Simulation summary

| formula | space group | system | measured | theory | remark | highest optical phonon frequency at Γ [cm-1] |
|---|---|---|---|---|---|---|
| ilmenite-type NiTiO$_3$ | - | uniaxially strained by -1.5% along [0001], zero transverse strain | unstrained NiTiO3 (R-3): highest zone-centre phonon 705 cm⁻¹ (powder, Raman spectroscopy) | rigid-ion Morse (force field) | not the ground state; without LO-TO splitting | 818 |
| CaLiSn | I4/mmm, tetragonal | at the lattice parameters of CaLiBi | - | WC | without LO-TO splitting | 325 |
| GaAlP$_2$ | P2/m, monoclinic | - | - | PBEsol | without LO-TO splitting | 464 |
| Ca2BiBr | R-3m | - | - | PBEsol | without LO-TO splitting | 196 |